Calculated properties

According to r²SCAN+rVV10, Sr$_{2}$LaO$_{3}$ (space group R$\bar{3}$m, rhombohedral) has a density of 5.17 g/cm³, an energy above competing phases of 76 meV/atom, a cohesive energy of 5.78 eV/atom and a states at Fermi level of 0.18 per eV per atom.
According to r²SCAN, a (081)-oriented V$_{2}$Cr$_{2}$SiB$_{6}$ surface (space group Cmmm, orthorhombic) (NSP calculation) has a surface energy of 2.27 J/m².
At the Ziman's formula (on r²SCAN's electron-phonon coupling, with PBEsol's spin-orbit correction) level, Sc2AsTe (space group P63/mmc) (spin-orbit: if heavy) shows a rise of the phonon-limited resistivity with temperature at 300 K in r2SCAN, with any correction for spin-orbit coupling of 0.375 % per K.
According to r²SCAN+rVV10, zinc-blende BP (space group F-43m) has a shear modulus of 174 GPa and a Young's modulus of 390 GPa. Experimentally, it has a shear modulus of 136 GPa and a Young's modulus of 324 GPa.
At the r²SCAN level, CsCdSb (space group P4/nmm, tetragonal) shows a shear modulus of 9 GPa and a Young's modulus of 24 GPa.
At the r²SCAN+rVV10 level, a (011)-oriented NaLi$_{3}$CuAgSb$_{2}$ surface (space group Pmm2, orthorhombic) (remark: may be polar) shows a surface energy of 0.59 J/m².
According to r²SCAN+rVV10, InN (temperature: 300, grain: 20) (remark: without scattering by electrons) has a lattice thermal conductivity in its best direction at 300 K by the Boltzmann equation in r2SCAN of 126.66 W/(m K), a mean lattice thermal conductivity with one isotope of each element at 300 K by the Boltzmann equation in r2SCAN of 119.23 W/(m K), a lattice thermal conductivity along a at 300 K by the Boltzmann equation in r2SCAN of 113.45 W/(m K), a lattice thermal conductivity along b at 300 K by the Boltzmann equation in r2SCAN of 113.45 W/(m K) and a lattice thermal conductivity along c at 300 K by the Boltzmann equation in r2SCAN of 126.66 W/(m K). When InN (P63mc) is measured, the thermal conductivity is 120 W/(m K) (295 K) and the thermal conductivity is 1.2 W/(cm K), or 120 W/(m K).
At the r²SCAN level, MgZn$_{3}$O$_{4}$ (space group Pm$\bar{3}$m, cubic) (temperature: 300) shows a lattice thermal conductivity in its best direction at 300 K by the Boltzmann equation in r2SCAN of 13.03 W/(m K), a mean lattice thermal conductivity with one isotope of each element at 300 K by the Boltzmann equation in r2SCAN of 13.20 W/(m K), a share of the heat-carrying phonons' scattering that is by four-phonon collisions at 300 K by the Boltzmann equation in r2SCAN of 13.0 %, a free path beyond which half of the heat is carried at 300 K by the Boltzmann equation in r2SCAN of 203.0 nm, a lattice thermal conductivity along a at 300 K by the Boltzmann equation in r2SCAN of 13.03 W/(m K) and a lattice thermal conductivity along b at 300 K by the Boltzmann equation in r2SCAN of 13.03 W/(m K).